Q: What does PET-OMAD-S (machine-learned potential) give for GaNbO4 (C2/m)?
A: The volume is 12.5 Å^3/atom.
Measurements on GaNbO4 (C2) find a volume of 12.59 Å³/atom (diffraction).

Task: estimate the HSE06 result for the Ti-Ru compound Ti3Ru (#71).
Answer: volume 15.6 Å^3/atom

Q: What does HSE06 give for Sn2GeSi9 (P3m1)?
A: The volume is 22.5 Å^3/atom.

Task: estimate the LDA result for the cesium thallium oxide CsTlO2 (#166).
Answer: volume 17.7 Å^3/atom

Q: What does PBEsol give for the silver gold selenide Ag3AuSe2 (#155)?
A: The volume is 24.6 Å^3/atom.
In experiments on Ag3AuSe2 (I4132), the volume is 20.62 Å³/atom (diffraction).

Task: estimate the PBEsol result for the strontium scandium oxide Sr3Sc4O9 (#148).
Answer: volume 13.5 Å^3/atom

Q: What does PBEsol give for the Hf-Pd-Cu-Ga compound HfPdCuGa2 (#119)?
A: The volume is 15.7 Å^3/atom.

Q: What does r2SCAN give for InGa3NSb3 (#8)?
A: The volume is 23.1 Å^3/atom.

Task: estimate the LDA result for the cadmium zinc oxide CdZn5O6 (#157).
Answer: volume 12.1 Å^3/atom

Q: What does r2SCAN give for the chromium indium gallium oxide Cr2InGaO6 (#6) (remark: doubtful: the cells may differ in a second way, such as a distortion that only some of them made, so their differences needn't come from the stated change)?
A: The volume is 10.8 Å^3/atom.

Task: estimate the r2SCAN+D4 result for In2O3 (C2/m) (+3% uniaxial strain along [100]).
Answer: volume 12.3 Å^3/atom
As measured, unstrained In2O3 (R-3c) has a volume of 12.61 Å³/atom (diffraction).

Q: What does HSEsol+SOC give for MgHgBeS3 (Imm2) (-1.5% biaxial strain in the (001) plane)?
A: The volume is 19.7 Å^3/atom.

Q: What does PBEsol give for the yttrium hafnium zirconium nitride Y4HfZrN6 (#12) ((001) biaxial strain, ε = -1.2%)?
A: The volume is 13.0 Å^3/atom.

Task: estimate the PBEsol result for the copper indium telluride CuInTe2 (#160).
Answer: volume 29.4 Å^3/atom
Measurements on CuInTe2 (I-42d) find a volume of 29.33 Å³/atom (diffraction).

Q: What does PBEsol give for PtNi2Cu3 (P-6m2)?
A: The volume is 11.9 Å^3/atom.

Q: What does HSE06 give for Na2H2ClF3 (Pm)?
A: The volume is 15.0 Å^3/atom.